Simulation summary

We ran DFT (LDA) on TiVCo2 (Pmm2) (+2.4% biaxial strain in the (001) plane, other dimensions held) and found that its density of states within about 0.2 eV of the Fermi level is 1.404 states/eV per atom and its mean Fermi velocity is 2.215 10⁵ m/s.

When Nb4C3Ge (P63/mmc) is calculated with DFT-PBEsol, the density is 7.968 g/cm³, the mean distance to the nearest neighbour is 2.257 Å, the lattice constant a is 3.148 Å, the lattice constant c is 23.33 Å and the mean distance from the Ge site to its 6 nearest neighbours is 2.773 Å.

We ran r2SCAN+rVV10 on TaNbMo₂O₁₁ (R3m) (remark: doubtful: it includes the strain energy of another functional's geometry) and found that its energy of formation is -2.52 eV per atom.

We ran GW (G0W0 from PBE) on MgHfO₃ (magnesium hafnate) (P4mm) and found that its calculated smallest direct gap is 3.638 eV.

When MgCd₂ZnS₄ (Cm) is calculated with PET-OMat-S (machine-learned potential), the volume is 23.8 Å³ per atom.

We ran PET-OMat-S (machine-learned potential) on Tl₂CrMnCl₆ (P4/mmm) (-1% axial strain in the [100] direction) and found that its volume is 25.3 Å³ per atom.

We ran DFT-PBE on Ta2O5 (Cmmm) (+1.5% uniaxial strain along [100]) and found that its lattice constant a is 3.929 Å, its lattice constant b is 13.05 Å, its lattice constant c is 3.889 Å, its density is 7.363 g/cm³, its mean distance to the nearest neighbour is 1.955 Å and its shortest distance from O to its first shell of neighbours is 1.915 Å. Measurements on unstrained Ta2O5 (phase not stated) find a density of 8.2 g/cm³ (given as specific gravity).

We ran DFT-PBE on RuCoNiSi6 (P3m1) (at 15 GPa) and found that its density of states within about 0.2 eV of the Fermi level is 0.317 states/eV per atom.

When LuVS₄ (I4₁/amd) (-3% axial strain in the [110] direction) is calculated with RPBE, the mean electron mass is 0.55 electron masses.

We ran PET-OMat-S (machine-learned potential) on Hf2NbTi2C5 (Imm2) (+2% biaxial strain in the (001) plane, other dimensions held) and found that its energy relative to the unstrained cell is 16.34 meV/atom and its mean in-plane stress, positive in tension is 10.98 GPa.

We ran DFT-PBEsol on Fe₂PtPd (Cmmm) (under 2 GPa) and found that its volume is 13.3 Å³ per atom.

When In₂AlP₂As (P3m1) is calculated with DFT (LDA), the shear modulus (Hill average) is 35.77 GPa, the Young's modulus (Hill average) is 91.95 GPa, the elastic constant C11 is 124.9 GPa, the elastic constant C12 is 46.91 GPa and the elastic constant C13 is 40.36 GPa.

We ran PBE+U on chalcopyrite CuTlSe₂ (+1.5% biaxial strain in (001), no Poisson relaxation) and found that its energy relative to the unstrained cell is 3.464 meV/atom and its mean in-plane stress, positive in tension is 1.377 GPa.

When CdSnO₂ (P4/nmm) (under 1.5 GPa) is calculated with rVV10, the volume is 16.4 Å³ per atom.

When Sn3Ge3N8 (C2) (+0.5% uniaxial strain along [100]) is calculated with RPBE (remark: doubtful), the hole mass (harmonic mean over directions) is 1.552 m_e.

We ran DFT-PBE on Te₆O₁₁Br₂ (Cmcm) (strained +1.5% in shear between [001] and [010]) and found that its mean electron mass is 0.87 electron masses.

We ran MS2 on FeS2 (Pnnm) (on the lattice of FeSe2) and found that its calculated smallest direct gap is 1.851 eV.

We ran DFT-PBE on Ag₄BaN₂ (I4₁/amd) and found that its volume is 19.7 Å³ per atom.

We ran DFT-r2SCAN on a two-dimensional (2D) nanosheet of Pb₂Sn₂I₇Br (+2% equibiaxial in-plane strain) (remark: doubtful) and found that its ionization potential is 6.36 eV.

When Nb₄Se₃ (R3̄m) is calculated with GFN1-xTB (tight binding), the bulk modulus is 50 GPa.

When WMoSi₂C₄ (P3m1) (ordered, space group P3m1, 20% unlike pairs) is calculated with DFT-PBEsol, the volume is 11.4 Å³ per atom.

When BaScCo₂O₅ (P4/nmm) is calculated with PBE+U, the lattice constant a is 5.449 Å and the lattice constant c is 7.397 Å.

When ordered WS₀.₂₅Se₁.₇₅ (P3m1) (under biaxial strain of +2.4% in the (0001) plane) is calculated with PBE+D3(BJ), the hole mass (harmonic mean over directions) is 0.815 m_e, the energy relative to the unstrained cell is 15.89 meV/atom and the mean in-plane stress, positive in tension is 5.291 GPa.

We ran DFT-r2SCAN on Cr₂ZrCN₂ (I4mm) (under biaxial strain of -1.2% in the (001) plane) and found that its density of states within about 0.2 eV of the Fermi level is 0.401 states/eV per atom, its spin polarisation near the Fermi level is 64.53 %, its largest spin moment on one atom is 2.827 μB, its energy relative to the unstrained cell is 5.719 meV/atom and its mean in-plane stress, positive in tension is -7.248 GPa.

We ran GFN1-xTB (tight binding) on In3P2As (I-4m2) and found that its volume is 27.0 Å³ per atom.

When Sr₂Mn₂O₅ (Pbam) (under biaxial strain of -0.75% in the (010) plane) is calculated with DFT-PBEsol (remark: not the ground state), the net moment is 0.89 μB per atom.

When IrCoNi₂Si₄ (Pm) (under biaxial strain of -3% in the (001) plane) is calculated with GFN1-xTB (tight binding) (remark: doubtful: it relaxed to a cell whose proportions differ from the given one's by over 8%), the volume is 13.5 Å³ per atom.

We ran DFT-PBE on pyrite-type magnesium dioxide (under biaxial strain of +0.5% in the (110) plane) and found that its energy relative to the unstrained cell is 0.395 meV/atom and its mean in-plane stress, positive in tension is 1.276 GPa.

We ran DFT-PBEsol on FeCo2Pd (Pmm2) and found that its energy of formation is 0.08 eV per atom.

When Mg4VN4 (P-43m) is calculated with MACE-MPA-0 (machine-learned potential), the energy of formation is -0.45 eV per atom.

When NiSi (Fm-3m) is calculated with PET-OMat-S (machine-learned potential), the volume is 13.3 Å³ per atom. Experimentally, NiSi (Pnma) has a volume of 12.10 Å³/atom (diffraction).

When YH₃ (yttrium(III) hydride) (Pm3̄m) is calculated with PET-OMat-S (machine-learned potential), the volume is 19.3 Å³ per atom. Experiment gives YH3 (P-3c1) a volume of 9.57 Å³/atom (diffraction).